| Formula | Space group | Case | Theory | Result | expt. |
|---|---|---|---|---|---|
| HgCd2Mg2Te5 | R3m | (0001) in-plane biaxial strain of -3.6%, no out-of-plane cell relaxation | HSE06 | mean nearest-neighbour distance 2.750 Å; minimum distance from Cd to its nearest neighbors 2.767 Å; maximum distance from Cd to its first-shell neighbors 2.788 Å | - |
| MoP | P-6m2 | +1.6% [1-100] uniaxial strain | r2SCAN | lattice parameter a 3.272 Å; c 3.168 Å; crystal density 7.247 g/cm³; mean nearest-neighbour distance 2.455 Å; minimum distance from P to its nearest neighbors 2.455 Å; maximum distance from P to its first-shell neighbors 2.465 Å | unstrained MoP (P-6m2): a = 3.22, c = 3.19 Å, density 7.34 g/cm³ |
| ZnAg2SiSe4 | Pmn2_1 | - | SCAN | theoretical bandgap 0.9 eV | - |
| Ni2PtMo | I4/mmm | - | r2SCAN | cell volume per atom 13 Å3/atom | - |
| β-TeO3 | - | (0001) in-plane biaxial strain of -2% | SOGGA11-X | theoretical lowest direct bandgap 5.289 eV; energy relative to the unstrained structure 5.589 meV atom⁻¹; average of the two in-plane principal stresses (tension taken as positive) -3.554 GPa | - |
| MgCaTe2 | Cmcm | - | HSE06 | enthalpy of formation -1.3 eV per atom | - |
| Ta2O5 | Pmmn | - | HSE06+D3(BJ) | theoretical bandgap 3.8 eV | Ta2O5 (phase not stated): band gap 4.2 eV (300 K) |
| KNa3Se2 | P-4m2 | - | WC | theoretical lowest direct bandgap 1.970 eV | - |